* monoclinic Ag2Se3Mo3O16 (C2): DD-RSH-CAM+SOC theoretical bandgap 4.9 eV
* tetragonal Li2TlGaTe4 (I-4), +2% uniaxial strain along [001], other dimensions held: DFT-PBEsol softest optical mode frequency at q = 0 (negative if unstable) 36.32 cm^-1
* monoclinic NiPtAg2O4 (P2/m), +3% uniaxial strain along [010], other dimensions held: DFT-HSE06 softest optical mode frequency at q = 0 (negative if unstable) 26.95 cm^-1
* AlN: DFT (LDA) atomic volume 10 Å³/atom; vs lab value: volume = 10.43 Å³/atom (diffraction)
* EuAg2GaGe (I4mm): DFT-PBEsol softest optical mode frequency at q = 0 (negative if unstable) 61.98 cm^-1
* tetragonal CsKHgSe2 (I-4m2): DFT-PBEsol enthalpy of formation -0.7 eV/atom
* tetragonal SrC2 (I4/mmm): DFT-HSE06 theoretical bandgap 3.0 eV
* K2HfBr6 (C2/m): DFT-PBEsol (remark: doubtful) me* 1.49 m₀
* orthorhombic Sn3SiGe4 (Amm2), -0.5% biaxial strain in the (100) plane: DFT-r2SCAN unit cell dimension a 4.242 Å, lattice parameter b 8.422 Å, c-axis length 11.97 Å, mass per unit volume 5.239 g/cm^3, mean nearest-neighbour distance 2.529 Å, distance from silicon to the closest atom in its first coordination shell 2.516 Å
* monoclinic Sr2Ni2Ru2Si3Ge (C2): DFT-PBEsol softest optical mode frequency at q = 0 (negative if unstable) 111.3 cm^-1
* cubic Hf3NbCN3 (Pm-3m): SevenNet-l3i5 (machine-learned potential) softest optical mode frequency at q = 0 (negative if unstable) 109.9 cm^-1
* trigonal RbCaSbI6 (P312): DFT-HSE06 (remark: without LO-TO splitting) top zone-centre optical mode 184 cm^-1
* Au3NbSe2Te2 (Cmm2): SevenNet-0 (machine-learned potential) enthalpy of formation -0.4 eV/atom
* orthorhombic Ba4SeSH4 (Cmmm): AFQMC atomization energy per atom 3.515 eV/atom
* InNbO4 (C2/m): DFT-r2SCAN average nearest-neighbor distance at the 4-coordinate Nb site 1.899 Å
* Ca4NPTe (Cmcm): MACE-MPA-0 (machine-learned potential) enthalpy of formation -1.2 eV/atom
* RbTaSe2 (P-6m2): DFT-PBEsol (remark: without LO-TO splitting) top zone-centre optical mode 264 cm^-1
* Ag3Ga (Pm-3m): OFR2 N(E) within ~0.2 eV of EF 0.318 states/eV per atom, average band velocity magnitude at EF 11.16 10⁵ m/s
* cubic AgGeSb (F-43m): PET-OMAD-S (machine-learned potential) C11 73.60 GPa, C12 65.71 GPa, C44 -16.25 GPa
* rhombohedral K2FCl (R-3m): M06-2X theoretical bandgap 8.2 eV
* cubic ScPdAuZn (F-43m): HSE03+SOC atomic volume 17 Å³/atom
* monoclinic Sn3SeTeS (C2): r²SCAN+SOC (remark: doubtful: the cell and its end members may not have kept one structure) Sn3SeTe2–Sn3SeS2 mixing energy (Immm endmembers as reference) 17.3 meV atom⁻¹
* tetragonal KCaAs (P4/nmm): DD-RSH-CAM theoretical bandgap 2.3 eV
* orthorhombic Sc6AlN7 (Immm): DFT-PBEsol (remark: without LO-TO splitting) top zone-centre optical mode 688 cm^-1
* cubic RbTcF6 (Fm-3m), +1% biaxial strain in the (110) plane: DFT-r2SCAN (remark: doubtful: the average over energy may be far from the value at the Fermi level itself, and can even change the other way) N(E) within ~0.2 eV of EF 2.079 states/eV per atom
* monoclinic VCdI4 (C2/m): vdW-DF2 hole effective mass (harmonic mean over directions) 2.054 m₀, max. atomic spin moment ms 2.601 μ_B
* tetragonal Hf2PdCu (P4/mmm): rMS-RPBEl theoretical bandgap 0.0 eV
* Tl2BaSn2Te4 (C2/m), -3% uniaxial strain along [010]: DFT-HSE06 theoretical minimum direct energy gap 1.093 eV
* cubic Ba2AuP (Fm-3m): DFT-PBEsol (remark: without LO-TO splitting) top zone-centre optical mode 146 cm^-1
* cubic HgF2 (Fm-3m): DFT-PBEsol atomic volume 14 Å³/atom; vs lab value: volume = 14.17 Å³/atom (diffraction)
* tetragonal Pb4HgS3Se2 (I4mm): DFT-HSE06 theoretical bandgap 0.0 eV
* InGa2PSb2 (P3m1), at 6 GPa: rMS-RPBEl atomic volume 26 Å³/atom